Computed values

trigonal Sn3S5Se (P3m1), +1.5% biaxial strain in (0001), no Poisson relaxation
functional: PBE0@PBE
calculated minimum vertical band gap: 2.537 eV

Heusler FeCo2Ge (Fm-3m)
functional: GGA-PBEsol
Fermi-surface average of vF: 2.504 10⁵ m/s
largest local spin magnetic moment μ_spin: 2.749 μB
Drude plasma energy ħω_p averaged over directions: 5.938 eV
(ρλ)_avg over directions: 8.309 10⁻¹⁶ Ω m²

orthorhombic ordered NiGe0.5Si0.5 (Pmc2_1)
functional: GGA-PBEsol
distance from nickel to the furthest atom in its first coordination sphere: 2.723 Å

monoclinic hafnia (P2_1/c), +4.5% biaxial strain in (001), no Poisson relaxation
functional: vdW-DF-cx
electron effective mass m*: 1.38 mₑ

HfSnSe2Te2, 2D sheet
functional: r2SCAN meta-GGA
remark: doubtful
E_vac − EF: 5.3 eV

B2 MgAu, under 8 GPa
functional: GGA-PBEsol
atomic volume: 16 Å³/atom
measured: MgAu (Pm-3m) at ambient pressure: volume 17.31 Å³/atom (diffraction)

wurtzite CdSe (P63mc), +2% uniaxial strain along [0001]
functional: PET-OMat-S (machine-learned potential)
atomic volume: 30 Å³/atom
measured: unstrained CdSe (P63mc): volume 28.05 Å³/atom (diffraction)

tetragonal Fe6NiPt intermetallic (P4/mmm)
functional: PET-OMat-S (machine-learned potential)
remark: doubtful: it relaxed to a cell whose proportions differ from the given one's by over 8%
lowest zone-centre optic mode frequency (negative when imaginary): 112.9 1/cm

rhombohedral lanthanum gold cadmium germanide (La2Au4CdGe) (R-3m), (10-10) biaxial strain, ε = +2.4%
functional: PET-OMat-S (machine-learned potential)
atomic volume: 24 Å³/atom

tetragonal AuGaSeTe (P4/mmm)
functional: optB86b-vdW
remark: doubtful: it includes the strain energy of another functional's geometry
heat of formation: -0.1 eV/atom

orthorhombic manganese chromium carbide (MnCrC2) (Amm2)
functional: GGA-PBEsol
crystal density: 7.071 g cm⁻³
mean distance to the closest neighbouring atom: 1.740 Å
lattice parameter a: 2.547 Å
cell length b: 3.460 Å
c-axis length: 6.980 Å
mean distance d_avg of the 15 nearest atoms from the Cr site: 2.386 Å

HfMoSe5 (I4mm)
functional: GGA-PBEsol
mean density of states in a window of roughly ±0.2 eV centred on EF: 0.624 states/eV per atom

tetragonal ZrSi5N8 (I-4), +1.5% biaxial strain in (001), no Poisson relaxation
functional: GFN1-xTB (tight binding)
calculated minimum vertical band gap: 1.876 eV

orthorhombic indium gallium aluminum phosphide (InGaAlP3) (Imm2)
functional: GGA-PBEsol
heat of formation: -0.4 eV/atom

rock-salt tin monosulfide (Fm-3m)
functional: GGA-PBEsol
atomic volume: 24 Å³/atom
measured: volume 24.39 Å³/atom (diffraction)

CdSnO3 (R32)
functional: r2SCAN meta-GGA
atomic volume: 13 Å³/atom

Mg2SbSe2 (P63/mmc), on the lattice of Mg2SbTe2
functional: DFT-LDA
remark: doubtful
mean density of states in a window of roughly ±0.2 eV centred on EF: 1.185 states/eV per atom

Na2TiMoO6 (P4/mmm)
functional: MACE-MPA-0 (machine-learned potential)
Voigt–Reuss–Hill shear modulus: 93.39 GPa
isotropic Young's modulus in the Voigt–Reuss–Hill (VRH) scheme: 236.4 GPa
second-order elastic constant C11: 366.6 GPa
second-order elastic constant C12: 79.48 GPa
second-order elastic constant C13: 79.86 GPa
second-order elastic constant C33: 304.9 GPa

monoclinic Co2Al5 intermetallic (C2/m), (100) biaxial strain, ε = +2.4%
functional: DFT-LDA
distance from cobalt to the furthest atom in its first coordination sphere: 2.734 Å
strain component in the direction normal to (100): -2.248 %

Cd5HgTe6 (C2/m), at 4 GPa
functional: GGA-PBE
atomic volume: 27 Å³/atom

tetragonal Cu3Ga3Sn2 intermetallic (P4mm)
functional: GGA-PBE
heat of formation: 0.1 eV/atom

vanadium rhenium sulfide (VReS4), 2D sheet, in-plane εxx = εyy = -2%
functional: MACE-MPA-0 (machine-learned potential)
strain energy: 9.163 meV/atom
average in-plane stress (tensile positive): -2.565 N/m

hexagonal MoWRu4Co2 intermetallic (P-6m2)
functional: GGA-PBE
atomic volume: 14 Å³/atom

Mn2SeTe (P3m1)
functional: PET-OMat-S (machine-learned potential)
remark: not the ground state
bulk modulus B0: 35 GPa